Calculations on Mg2Os4IrSi3 (space group R3m) with DFT (r2SCAN) yield a bulk elastic modulus of 250 GPa.
Calculations on CsPb6 (space group Fm-3) with DFT (PBE) yield a calculated minimum vertical gap between the valence and conduction bands of 1.18 eV.
With hybrid DFT (HSE06), we obtain for BaGaSiH (space group P3m1, No. 156) an atomic volume of 20.7 Å^3/atom. In experiments on it, the volume is 21.11 Å³/atom (diffraction).
Calculations on SrAu$_{2}$O$_{2}$ (space group I4$_{1}$/amd, No. 141) with hybrid DFT (HSE06) yield a calculated bandgap of 2.23 eV.
With DFT (r2SCAN), we obtain for B4AsP3 (space group P-43m) a net spin moment of 0.00 μB per atom.
With DFT (r2SCAN), we obtain for LaPd$_{2}$Ga$_{3}$ (space group P6/mmm, No. 191) an atomic volume of 18.4 Å^3/atom. Measurements on LaPd2Ga3 (P6/mmm) find a volume of 18.29 Å³/atom (diffraction).
Calculations on Na4FeO5 (space group P-1) with r²SCAN+U yield an atomic volume of 11.5 Å^3/atom.
With DFT (r2SCAN), we obtain for Sm$_{3}$(BO$_{3}$)S$_{3}$ (space group P$\bar{1}$, No. 2) an atomic volume of 17.4 Å^3/atom.